Computed values

* RhAl2 (P4/mmm): DFT-r2SCAN lattice constant a 4.239 Å, c-axis lattice parameter 2.784 Å
* Cd5SeTe4 (Cm), Zn_Cd (site 1 of 5), 1 of 15 replaced: DFT-PBEsol lattice constant a 7.830 Å, length of lattice vector b 4.521 Å, c-axis lattice parameter 18.63 Å, average distance from the dopant site to its 4 nearest neighbors 2.582 Å, ΔV/V (per-atom volumes) -1.293 %
* gamma-indium monoselenide (R3m), Sn_In (site 1 of 2), 1 of 14 replaced: r2SCAN+D3(BJ) lattice constant a 4.038 Å, c-axis lattice parameter 25.33 Å, average distance from the dopant site to its 4 nearest neighbors 2.779 Å, ΔV/V (per-atom volumes) 0.831 %
* GeSi5 (Imm2): DFT-PBEsol lattice constant a 3.876 Å, length of lattice vector b 11.62 Å, c-axis lattice parameter 5.475 Å
* half-Heusler ScNiSb (F-43m), Ag substituting for Ni, 25% Ag: DFT-r2SCAN lattice constant a 6.192 Å, average distance from the dopant site to its 8 nearest neighbors 2.771 Å, ΔV/V (per-atom volumes) 5.426 %
* ZnCdSeTe (P3m1), Sb_Te (next to 3 Cd and 1 Zn), x_Sb = 25%: DFT-PBE lattice constant a 4.317 Å, c-axis lattice parameter 14.62 Å, average distance from the dopant site to its 4 nearest neighbors 2.807 Å, ΔV/V (per-atom volumes) -0.743 %
* InGaAl4As6 (P2), S substituting for As (next to 4 Al), 1 in 12: DFT-r2SCAN lattice constant a 5.757 Å, length of lattice vector b 5.751 Å, c-axis lattice parameter 9.018 Å, average distance from the dopant site to its 4 nearest neighbors 2.465 Å, ΔV/V (per-atom volumes) -0.604 %
* Ga4In2P3As3 (P1): DFT-PBEsol lattice constant a 6.955 Å, length of lattice vector b 6.961 Å, c-axis lattice parameter 6.970 Å, mass density 4.971 g/cm3, mean nearest-neighbor separation 2.414 Å, mean bond length at the In site for 4-fold coordination 2.574 Å
* palladium diphosphide (PdP2) (C2/c): DFT-PBEsol lattice constant a 6.780 Å, length of lattice vector b 5.850 Å, c-axis lattice parameter 5.860 Å, ∠(a, c) of the conventional cell 122.0 degrees
* InScYN3 (P3m1), Sr_Y, 1 of 4 replaced: DFT-PBE lattice constant a 3.371 Å, c-axis lattice parameter 8.126 Å, average distance from the dopant site to its 6 nearest neighbors 2.510 Å, ΔV/V (per-atom volumes) 1.869 %
* TaNbAl10 (P312), Sn substituting for Al (site 4 of 5), 2.5% Sn: DFT-PBE lattice constant a 5.041 Å, c-axis lattice parameter 9.018 Å, average distance from the dopant site to its 12 nearest neighbors 2.937 Å, ΔV/V (per-atom volumes) 1.284 %
* C11b CuHf2, Pt_Cu, -0.8% (001) epitaxial strain, dopant fraction 1/9: DFT-PBEsol lattice constant a 3.109 Å, average distance from the dopant site to its 12 nearest neighbors 2.910 Å, ΔV/V (per-atom volumes) 0.476 %
* In3P2As (Pmm2), Se_P (site 3 of 3), 1 of 8 replaced: DFT-r2SCAN lattice constant a 4.240 Å, length of lattice vector b 12.87 Å, c-axis lattice parameter 5.999 Å, average distance from the dopant site to its 4 nearest neighbors 2.740 Å, ΔV/V (per-atom volumes) 2.458 %
* Ge3Si3N8 (P-6), O_N (next to 3 Ge), x_O = 6.25%: DFT-PBEsol lattice constant a 7.901 Å, c-axis lattice parameter 2.998 Å, average distance from the dopant site to its 3 nearest neighbors 1.924 Å, ΔV/V (per-atom volumes) 1.739 %
* AgTh2 (I4/mcm): DFT-r2SCAN lattice constant a 7.610 Å, c-axis lattice parameter 5.809 Å, mass density 11.29 g/cm3, mean nearest-neighbor separation 3.119 Å, smallest interatomic separation 2.905 Å; vs measured: a = 7.56, c = 5.84 Å (CuAl2 type)
* Nb2CN (P-6m2): DFT-PBEsol lattice constant a 2.980 Å, c-axis lattice parameter 5.689 Å
* CoNiSi2 (Pmn21): DFT-PBE lattice constant a 3.159 Å, length of lattice vector b 5.221 Å, c-axis lattice parameter 5.801 Å, mass density 6.033 g/cm3, mean nearest-neighbor separation 2.278 Å, smallest interatomic separation 2.264 Å
* Zn2CdMg3O6 (P3m1), Ag_Mg (site 3 of 3), 1 of 9 replaced: DFT-PBE lattice constant a 3.369 Å, c-axis lattice parameter 16.12 Å, average distance from the dopant site to its 4 nearest neighbors 2.248 Å, ΔV/V (per-atom volumes) 1.617 %
* lithium chromium oxide (LiCrO2) (C2/m), F_O, 1 of 16 replaced: DFT-PBE lattice constant a 4.949 Å, length of lattice vector b 2.956 Å, c-axis lattice parameter 5.153 Å, average distance from the dopant site to its 6 nearest neighbors 2.167 Å, ΔV/V (per-atom volumes) 1.511 %
* TaBiS4 (P-6m2), Sn_Bi, 1 of 4 replaced: PBE+D3(BJ) lattice constant a 3.470 Å, c-axis lattice parameter 12.01 Å, average distance from the dopant site to its 6 nearest neighbors 2.580 Å, ΔV/V (per-atom volumes) -1.833 %
* InAlN2 (Cm): DFT-PBE lattice constant a 12.23 Å, length of lattice vector b 3.334 Å, c-axis lattice parameter 5.827 Å
* AlB2-type ScB2 (P6/mmm): DFT-PBEsol lattice constant a 3.125 Å, c-axis lattice parameter 3.480 Å, mass density 3.756 g/cm3, mean nearest-neighbor separation 2.038 Å, smallest interatomic separation 1.804 Å; vs measured: a = 3.146, c = 3.517 Å (AlB2 type), density 3.67 g/cm³ (AlB2 type, 298 K)
* Sr3AlAs3 (Cmce): DFT-r2SCAN lattice constant a 19.22 Å, length of lattice vector b 6.597 Å, c-axis lattice parameter 12.74 Å; vs measured: a = 19.149, b = 6.565, c = 12.687 Å (200 K, diffraction, on the paper's own axes)
* orthorhombic PtSi (Pnma): DFT-PBEsol lattice constant a 5.585 Å, length of lattice vector b 3.607 Å, c-axis lattice parameter 5.913 Å, mass density 12.44 g/cm3, mean nearest-neighbor separation 2.421 Å, mean bond length at the Si site for 8-fold coordination 2.603 Å; vs measured: a = 5.577, b = 3.587, c = 5.916 Å (diffraction, on the paper's own axes), density 12.394 g/cm³ (MnP type, X-ray density)